Q: What does PBE+D3(BJ) give for orthorhombic AlB5N6 (Amm2, no. 38) (P = 4.5 GPa)?
A: The atomic volume is 8.9 Å3/atom.

Task: estimate the PBEsol result for orthorhombic GeSb2Se2Te2 (Imm2, no. 44).
Answer: atomic volume 28.5 Å3/atom

Q: What does r2SCAN+rVV10 give for Sn2PtS3Se3 (Cm) (+1.6% biaxial strain in the (001) plane)?
A: The atomic volume is 23.5 Å3/atom.

Task: estimate the PBE+D3(BJ) result for trigonal SnZrS4 (P-3m1, no. 164).
Answer: atomic volume 22.1 Å3/atom

Task: estimate the PBE result for trigonal LaYO3 (P3m1, no. 156).
Answer: atomic volume 15.3 Å3/atom

Q: What does r2SCAN+D3(BJ) give for monoclinic TiSnS4 (Cm, no. 8) ((100) in-plane biaxial strain of -1%)?
A: The atomic volume is 21.1 Å3/atom.

Q: What does MACE-MPA-0 (machine-learned potential) give for cubic Na3SbO3 (I-43m, no. 217)?
A: The atomic volume is 15.9 Å3/atom.

Q: What does PBEsol give for TaNb2N3 (Cm) (-1.6% biaxial strain in the (001) plane)?
A: The atomic volume is 10.4 Å3/atom.

Task: estimate the PET-OMAD-S+D3(BJ) (machine-learned potential) result for monoclinic GeSi2O6 (C2, no. 5) (ε_[001] = -2.4%, uniaxial).
Answer: atomic volume 12.4 Å3/atom

Task: estimate the PBEsol result for monoclinic H2CdSiO4 (Pm, no. 6).
Answer: atomic volume 8.2 Å3/atom

Task: estimate the PET-OMAD-S (machine-learned potential) result for monoclinic In2GaAl2As5 (Cm, no. 8).
Answer: atomic volume 24.9 Å3/atom

Q: What does r²SCAN give for cubic Mg3As2 (Pn-3m, no. 224)?
A: The atomic volume is 23.3 Å3/atom.
As measured, it has a volume of 22.70 Å³/atom (diffraction).

Q: What does PET-OMAD-S (machine-learned potential) give for monoclinic Sc3InAl2N6 (Cm, no. 8)?
A: The atomic volume is 13.0 Å3/atom.

Task: estimate the MACE-MPA-0+D3(BJ) (machine-learned potential) result for hexagonal MoSeTe (P-6m2, no. 187) (ε_[1-100] = +2.25%, uniaxial).
Answer: atomic volume 22.5 Å3/atom

Task: estimate the CHGNet 0.3.0 (machine-learned potential) result for tetragonal CdHfAs2O8 (I-4m2, no. 119) ((001) in-plane biaxial strain of -0.8%).
Answer: atomic volume 12.5 Å3/atom

Task: estimate the LDA result for rhombohedral ordered Si0.5Ge0.5 (R-3m, no. 166) ((10-10) in-plane biaxial strain of +1%).
Answer: atomic volume 21.2 Å3/atom